DFT results

ScInAlN3 in Imm2 by DFT-LDA -> direction-averaged hole mass m_h (harmonic mean) 0.525 mₑ
PbCd4S5 in I4/mmm by GGA-PBEsol -> DOS within ~0.2 eV of E_F 0.084 states/eV per atom
SnSSe in R3m by GGA-PBE -> volume per atom 27 A^3/atom
Cd2HfSnO6 in I4/m by GGA-PBE -> electron band mass 0.23 mₑ
Ga5AlN4P2 in Cm, (001) biaxial strain, ε = -1% by GGA-PBE -> volume per atom 14 A^3/atom
B32 LiGa, at the lattice parameters of LiAl by PBEsol+SOC (remark: doubtful) -> DOS within ~0.2 eV of E_F 0.160 states/eV per atom
CuRhAl in Pmmm by GGA-PBEsol -> volume per atom 16 A^3/atom
MnRhNiSn in F-43m, (111) biaxial strain, ε = +1% by GGA-PBEsol -> DOS within ~0.2 eV of E_F 0.748 states/eV per atom, average Fermi velocity 4.035 10⁵ m/s, spin polarization around the Fermi energy -31.61 %, highest spin moment of any atom 3.508 μB, E(ε) − E(0) 2.764 meV per atom, avg. in-plane stress (+ = tension) 3.143 GPa
InCu7O4 in C2/m, -3% biaxial strain in the (100) plane by GGA-PBEsol -> longest O bond length in the first coordination shell 1.857 Å, out-of-plane strain ε_⊥ for the (100) orientation 5.301 %
MnFe3 in P4/mmm by rSCAN -> total magnetic moment per atom 2.7 μB/atom
delafossite AgTaN2 in R-3m, -1% biaxial strain in the (0001) plane by GGA-PBE -> volume per atom 13 A^3/atom
InGaO3 in R32, (10-10) biaxial strain, ε = -1.5% by GGA-PBE -> calculated energy gap 1.5 eV [experimental value: unstrained InGaO3 (β-Ga2O3 type, C2/m): band gap 3.3 eV (approximate)]
In2SeS in Pmn21, pressurized to 4 GPa by HSE06@PBE -> calculated minimum direct energy gap 1.813 eV
HfWTe8 in P422, -0.75% biaxial strain in the (001) plane by GGA-PBE -> out-of-plane strain ε_⊥ for the (001) orientation 0.191 %
CoNi2Si6 in Immm, +2% uniaxial strain along [100] by GGA-PBEsol -> volume per atom 13 A^3/atom
Ge-I by DFT-LDA -> bulk modulus B_0 68 GPa [experimental value: bulk modulus 77.2 GPa (diamond, 298 K)]
ScAlGa2N4 in Pm, +1.8% [001]/[100] shear strain by GGA-PBEsol -> electron band mass 0.26 mₑ
wurtzite CdSe, -1.5% uniaxial strain parallel to [11-20] by MACE-MPA-0+D3(BJ) (machine-learned potential) -> volume per atom 29 A^3/atom [experimental value: unstrained CdSe (P63mc): volume 28.05 Å³/atom (diffraction)]
RbBe2BO3F2 in R32, at the lattice parameters of KBe2BO3F2 by r2SCAN+D3(BJ) (remark: doubtful) -> direction-averaged hole mass m_h (harmonic mean) 2.583 mₑ
PbTi2ZrS6 in P4/mmm by GGA-PBE (remark: doubtful) -> DOS within ~0.2 eV of E_F 0.624 states/eV per atom
SiO2 in Fd-3m, +1.2% uniaxial strain parallel to [001] by non-SCC DFTB (tight binding) -> E(ε) − E(0) 0.631 meV per atom, σ_uniaxial (tensile > 0) 1.058 GPa
In in Pm-3m by r²SCAN -> DOS within ~0.2 eV of E_F 0.516 states/eV per atom, average Fermi velocity 14.13 10⁵ m/s
Ca3Ag3P2As in P-6 by GGA-PBEsol -> enthalpy of formation -0.8 eV/atom
CsPbI3 in Amm2 by PBE0@PBE -> calculated minimum direct energy gap 2.589 eV